Computed values

B2 RhAl (space group Pm-3m) / G0W0@r²SCAN / lifetime of electrons at 2 eV by G0W0 5.4 fs / inelastic mean free path of electrons at 2 eV by G0W0 6.0 nm / inelastic mean free path of electrons at 5 eV by G0W0 2.9 nm / lifetime of holes at 2 eV by G0W0 12.7 fs / inelastic mean free path of holes at 2 eV by G0W0 6.8 nm
scheelite-type CaMoO4 (space group I41/a) / DFT (r2SCAN) / calculated band gap 3.79 eV [lab value: band gap 3.79 eV (tetragonal scheelite, powder, UV-vis diffuse reflectance)]
P3SY4 (space group #166) / r²SCAN+rVV10 / volume 22.3 Å³ per atom
CuAl5Se8 (copper aluminum selenide) (space group #216) / HSEsol / calculated least direct gap 1.75 eV / density 4.82 g/cm³ / energy above competing phases 11 meV/atom